Computed values

Pb₄STe₃ (C2/m, No. 12) | DFT-PBEsol | average volume per atom 31.3 Å³/atom
Sc₂HfIn₃ (P4/mmm, No. 123) | DFT-PBEsol | average volume per atom 21.2 Å³/atom
Pd₆SiSb₂ (P6̄2m, No. 189) | DFT-r2SCAN | average volume per atom 16.5 Å³/atom
AgIn (P6/mmm, No. 191) | DFT-r2SCAN | average volume per atom 22.8 Å³/atom
LiVF₆ (C2/m, No. 12) | DFT-HSE06 | average volume per atom 13.7 Å³/atom
In₆AlGa₃P₁₀ (Pm, No. 6) | DFT-r2SCAN | average volume per atom 23.6 Å³/atom
Mg₂ZnNiO₄ (Cmmm, No. 65) | DFT-PBEsol (remark: not the ground state) | average volume per atom 9.3 Å³/atom
Mn2Co3Ge (Cmmm) | DFT-PBEsol | average volume per atom 11.3 Å³/atom
Cd₄HgSeTe₄ (Imm2, No. 44) | DFT-HSE06 | average volume per atom 34.1 Å³/atom
B2 TiRu (Pm3̄m, No. 221) | PET-OMAD-S (machine-learned potential) | average volume per atom 14.1 Å³/atom [experimental value: volume 14.47 Å³/atom (diffraction)]
V₃Ru₄Ni (I4/mmm, No. 139) | DFT-r2SCAN | average volume per atom 13.0 Å³/atom
Tl₂CdGeSe₄ (I4̄2m, No. 121) | DFT-r2SCAN | average volume per atom 27.9 Å³/atom